* monoclinic CuYGe3 (#10): r²SCAN bare intraband plasma frequency ħω_p 3.23 eV, minimum unscreened plasma energy over polarizations 2.07 eV, lowest bulk plasmon energy 15.71 eV, −ε_1/ε_2 at 633 nm 0.04, solar absorptance of an opaque sample 40 %, T_lum (film thickness 10 nm) 19 %
* monoclinic Al2Rb2P2O (#12): r2SCAN shifted to the HSE06 gap refractive index in the long-wavelength limit 2.24, optical dielectric constant 5.01, n(589 nm) 2.37, long-wavelength birefringence 0.295, optical birefringence at 589 nm 0.389, V-number 13
* tetragonal Ga2Hf2Y (#127): r²SCAN minimum Ga–Ga interatomic distance 2.61 Å, d_NN(Hf–Ga) 2.82 Å, d_NN(Y–Ga) 3.08 Å
* tetragonal SnSrCs2Br6 (#123): r2SCAN+rVV10 shifted to the HSE06 gap refractive index in the long-wavelength limit 2.00, optical dielectric constant 3.99, n(589 nm) 2.11, long-wavelength birefringence 0.203, optical birefringence at 589 nm 0.275, direct optical absorption onset E_onset at 1 μm⁻¹ 1.74 eV
* monoclinic ScCuCaS3 (#11): r²SCAN cell volume per atom 20 A^3/atom
* monoclinic MnBr4 (#13): HSE06 calculated E_g 0.5 eV
* tetragonal Ni4La3P4O2 (#139): r²SCAN imaginary part of the interband dielectric function at 3 eV 6.0, imaginary part of the interband dielectric function at 5 eV 5.8
* tetragonal CuErAs2 (#129): r²SCAN CIELAB lightness 72, CIE 1976 a* coordinate 4, CIE b* 7, C*_ab 8
* rhombohedral Sn2Au4AgBa (#166): r²SCAN EFG tensor eigenvalue V_zz for Ba -1.23 ×10²¹ V/m², η_Q(Ba) 0.00, modulus of the barium nuclear quadrupole coupling e²Qq/h 7.02 MHz, highest Ba NQR frequency 3.51 MHz, EFG tensor eigenvalue V_zz for Ag 4.41 ×10²¹ V/m², η_Q(Ag) 0.00
* cubic InZnPtSc (#216): r²SCAN Fermi-level density of states g(E_F) in the presence of SOC 0.43 per eV per atom
* triclinic C9H6FNO3S (#2): r2SCAN+rVV10 average Bader volume per C atom 10.4 Å³, average Bader volume per H atom 6.2 Å³, average Bader volume per O atom 16.6 Å³, average Bader volume per N atom 14.8 Å³, average Bader volume per S atom 5.5 Å³, average Bader volume per F atom 14.8 Å³
* hexagonal AlHfAu2 (#194): r²SCAN modulus of the aluminum nuclear quadrupole coupling e²Qq/h 6.63 MHz, highest Al NQR frequency 1.99 MHz
* Rb3La3PuS8 (R-3m): r2SCAN+rVV10 abs(m_spin) on Pu (SOC) 3.80 μB, net μ_spin (SOC) 3.85 μB per formula unit
* hexagonal In3IrNi2Mg3 (#189): r²SCAN electron occupation of the 3d subshell per nickel atom 9.0, occupied Ni 3d band center relative to the Fermi level -1.46 eV, electron occupation of the 5d subshell per iridium atom 8.6, occupied Ir 5d band center relative to the Fermi level -2.33 eV, electron occupation of the 5s subshell per indium atom 1.3, occupied In 5s band center relative to the Fermi level -5.96 eV
* rhombohedral GeP2Se6 (#146): r2SCAN+rVV10 electron mass m* in the basal (ab) plane 0.20 mₑ, c-axis electron effective mass 0.34 mₑ
* tetragonal SnAlAu2La (#129): r²SCAN electron occupation of the 5d subshell per lanthanum atom 2.2, occupied La 5d band center relative to the Fermi level -2.27 eV, electron occupation of the 4f subshell per lanthanum atom 0.2, occupied La 4f band center relative to the Fermi level -1.71 eV, electron occupation of the 5d subshell per gold atom 9.6, occupied Au 5d band center relative to the Fermi level -5.28 eV
* SrPdCu (P-6m2): r²SCAN cell volume per atom 23 A^3/atom
* Al(SH)Se (Cm): r²SCAN r2SCAN E_g w/o SOC 2.56 eV
* monoclinic PdCsSe (#12): r2SCAN+rVV10 average net Bader charge per Cs atom 0.76 e, average net Bader charge per Pd atom -0.08 e, average net Bader charge per Se atom -0.68 e
* Sc4Co3Ga (P4/mmm): r²SCAN (remark: metallic, and in good metals electrons carry most of the heat) ratio of bulk modulus to shear modulus 1.46, longitudinal elastic wave velocity (v_l) 5.80 km/s, transverse speed of sound 3.47 km/s, average sound speed v_avg 3.84 km/s, Θ_D 449 K, κ_ph,min 1.1 W/mK
* SmPN3 (C2/c): HSE06 (remark: 4f levels left out) calculated E_g 2.1 eV
* tetragonal NiHf2Si2 (#127): r²SCAN formation energy from the elements -0.8 eV per atom
* VPd6Ag3 (P21/m): r²SCAN V 3d PDOS at E_F (states/eV/V atom) 2.15, Pd 4d PDOS at E_F (states/eV/Pd atom) 0.53, Ag 4d PDOS at E_F (states/eV/Ag atom) 0.073
* orthorhombic FeMnAs (#62): r²SCAN cell volume per atom 15 A^3/atom; vs experimental value: FeMnAs (P4/nmm): volume = 14.00 Å³/atom (diffraction)
* BaRh2GaP (I4mm): r²SCAN Ba 5d PDOS at E_F (states/eV/Ba atom) 0.16, Rh 4d PDOS at E_F (states/eV/Rh atom) 0.20, Ga 4s PDOS at E_F (states/eV/Ga atom) 0.048, Ga 4p PDOS at E_F (states/eV/Ga atom) 0.16, P 3p PDOS at E_F (states/eV/P atom) 0.21
* tetragonal AgPdY2 (#123): r²SCAN d_NN(Y–Pd) 3.04 Å, d_NN(Y–Ag) 3.13 Å
* tetragonal Ru5Y2SiB2 (#127): r²SCAN electronic DOS at the Fermi energy 0.71 per eV per atom
* tetragonal BaLi2Br4 (#122): r2SCAN+rVV10 energy separation between the two highest valence bands 0.03 eV
* orthorhombic ZnAg4Mg2 (#65): r²SCAN Ag 4d PDOS at E_F (states/eV/Ag atom) 0.039, Zn 3d PDOS at E_F (states/eV/Zn atom) 0.004
* monoclinic C6H14N4 (#15): r2SCAN+rVV10 formation energy from the elements -0.1 eV per atom
* hexagonal Sn3La5N (#193): r²SCAN cell volume per atom 30 A^3/atom
* cubic Rh3Mg3Si8 (#216): r²SCAN (remark: metallic, and in good metals electrons carry most of the heat) ratio of bulk modulus to shear modulus 2.38, longitudinal elastic wave velocity (v_l) 6.61 km/s, transverse speed of sound 3.43 km/s, average sound speed v_avg 3.83 km/s, Θ_D 452 K, κ_ph,min 1.2 W/mK